Calculations on WCrMg6N8 (Cm, no. 8) with DFT (PBEsol) yield an electron effective mass m* of 1.93 mₑ.
Calculations on the (110) ordered Hf0.5Zr0.5Ag surface (P4mm, no. 99) (film 4.8 angstroms in thickness) with r2SCAN meta-GGA yield a work function of 4.0 eV.
Calculations on Sn5In2 (Immm, no. 71) with WC yield a N(E) within ~0.2 eV of EF of 0.472 states/eV per atom.
With DFT (PBEsol), we obtain for FeB (Cmcm, no. 63) a bulk elastic modulus of 304 GPa. In the lab, FeB (Pnma) shows a bulk modulus of 248 GPa (powder, X-ray diffraction in a diamond anvil cell to 24 GPa).